Calculated properties

## Y4Pd3Pt (P4/mmm, #123)
DFT (LDA) results
theoretical Eg: 0.00 eV

## Zr3TiSe8 (Imm2)
DFT-PBEsol results
energy difference ΔE with respect to the Cmmm ordered configuration: 1.494 meV/atom

## ordered Cs0.75Na0.25O2 (C2/m, #12)
DFT (r2SCAN) results
bulk elastic modulus: 25 GPa

## Rb2SiSb2 (Ibam, #72)
DFT (r2SCAN) results
theoretical minimum direct band gap: 1.035 eV

## Hf4ZrC4 (I4/m, #87)
PET-MAD-S 1.6 (machine-learned potential) results
remark: without LO-TO splitting
top zone-centre optical mode: 637 1/cm

## C6H4ClN3 (P-1), at 1 GPa
r2SCAN+rVV10 results
cell volume per atom: 9.7 Å3/atom
experiment: C6H4ClN3 (P-1) at ambient pressure: volume 10.63 Å³/atom (100 K, diffraction)

## ordered Sr0.5Ca0.5NiAl3 (Amm2, #38)
PET-OMat-S (machine-learned potential) results
cell volume per atom: 19.3 Å3/atom

## lutetium sulfide (Lu2S3) (Pnma, #62), lattice parameters set to Sb2S3 values
CAM-B3LYP results
theoretical Eg: 5.35 eV
experiment: unstrained Lu2S3 (R-3c): band gap 3.2 eV

## RuAgP (F-43m, #216)
PET-OMat-S (machine-learned potential) results
Hill shear modulus: 37.77 GPa
aggregate Young's modulus Y (VRH): 104.6 GPa
elastic tensor component C11: 246.4 GPa
elastic tensor component C12: 104.8 GPa
elastic tensor component C44: 24.10 GPa
Poisson's ratio νH in the Hill approximation: 0.385

## SrScAgTe3 (P2_1/m, #11)
DFT (r2SCAN) results
E_f: -1.32 eV/atom

## CuAl8 (I4/mmm), -1% biaxial strain in the (001) plane
hybrid DFT (HSE06) results
cell volume per atom: 15.5 Å3/atom

## C3F3BrN2S3 (P2_1/m, #11), lattice parameters set to C3H3BrN2S3 values
rVV10 results
electron effective mass: 2.54 m_0

## 2H-copper gallium oxide (P6_3/mmc, #194), under uniaxial strain of +2% in the [0001] direction, other dimensions fixed
PBEsol+D3(BJ) results
electron effective mass: 0.44 m_0

## Re2Sn3Te10 (P-3m1, #164)
LAK results
theoretical Eg: 0.00 eV

## Co3PtPdNi7 (Pmmm, #47)
PBEsol+SOC results
D(E) averaged from about 0.4 eV below to about 0.4 eV above EF: 1.404 states/eV per atom
maximum spin magnetic moment on a single atom: 1.717 μB
largest magnitude of the atomic orbital moment μL: 0.105 μB

## Mg2ZnAs2 (Ibam, #72), ε_[001] = -1.5%, uniaxial
hybrid DFT (HSE06) results
theoretical Eg: 0.41 eV

## chalcopyrite silver aluminium sulfide
MACE-MPA-0+D3(BJ) (machine-learned potential) results
cell volume per atom: 20.9 Å3/atom
experiment: volume 20.80 Å³/atom (diffraction)

## tungsten(VI) oxide (WO3) (Pbcn, #60), P = 8 GPa
DFT (r2SCAN) results
remark: doubtful: the result may have an error that comes from the set-up or the analysis
electron effective mass: 0.45 m_0
experiment: WO3 (P21/c) at ambient pressure: electron mass 0.9 m_e (298 K, approximate value)

## Li2MgY3S6 (C2/m, #12)
PET-OMat-S (machine-learned potential) results
lowest Γ-point phonon frequency excluding acoustic modes (imaginary reported as negative): 103.4 1/cm

## NiAu8 (I4/mmm), +2% uniaxial strain along [100]
PET-OMat-S (machine-learned potential) results
strain energy per atom: 0.402 meV/atom
applied uniaxial stress (σ > 0 for tension): 0.343 GPa

## Au4Mn2Li3 (C2/m, #12)
DFT-PBEsol results
D(E) averaged from about 0.2 eV below to about 0.2 eV above EF: 0.431 states/eV per atom
electron spin polarization in an energy window around EF: -34.18 %
maximum spin magnetic moment on a single atom: 3.855 μB

## Cu2ZnGaTe4 (C2, #5)
DFT (r2SCAN) results
density: 5.951 g/cm^3
mean NN distance: 2.574 Å

## In3PAsSb (P3m1)
DFT (r2SCAN) results
density: 5.329 g/cm^3
mean NN distance: 2.634 Å
unit-cell parameter a: 4.376 Å
lattice parameter c: 43.00 Å
mean distance between the indium site and the 4 closest atoms: 2.685 Å

## ordered ZnSe0.2Te0.8 (I-4m2, #119)
MACE-MPA-0 (machine-learned potential) results
Hill shear modulus: 21.08 GPa
aggregate Young's modulus Y (VRH): 55.07 GPa
elastic tensor component C11: 81.15 GPa
elastic tensor component C12: 22.33 GPa
elastic tensor component C13: 38.88 GPa
elastic tensor component C33: 63.69 GPa

## NaHg2GaS4 (I-42m), +1.5% biaxial strain in the (001) plane
hybrid DFT (HSE06) results
strain along the (001) plane normal: -2.583 %

## BaSrNb4O12 (P2/m)
DFT (LDA) results
theoretical minimum direct band gap: 3.025 eV
experiment: Ba0.5Sr0.5Nb2O6 (alloy, P4bm): smallest direct gap 4.4 eV (photoelectrolysis quantum efficiency)

## MgVO3 (Cmcm), +2.4% biaxial strain in the (100) plane
DFT (LDA) results
maximum spin magnetic moment on a single atom: 0.979 μB

## Li2CdTe2 (P2_1/m, #11), P = 0.5 GPa
PBE0 results
theoretical Eg: 2.00 eV

## Be2Cd3Se3Te2 (R3m, #160)
PET-OMat-S (machine-learned potential) results
lowest Γ-point phonon frequency excluding acoustic modes (imaginary reported as negative): 22.95 1/cm

## AgCd2GaS4 (Pmn21)
DFT (r2SCAN) results
E_f: -0.72 eV/atom

## ordered Hf0.5Ti0.5NiSi (R3m, #160), biaxial ε∥ = -0.5%, (0001) plane
MACE-MPA-0+D3(BJ) (machine-learned potential) results
cell volume per atom: 14.7 Å3/atom

## K2CuC2O6 (Fdd2, #43), P = 3 GPa
DFT (r2SCAN) results
theoretical Eg: 1.69 eV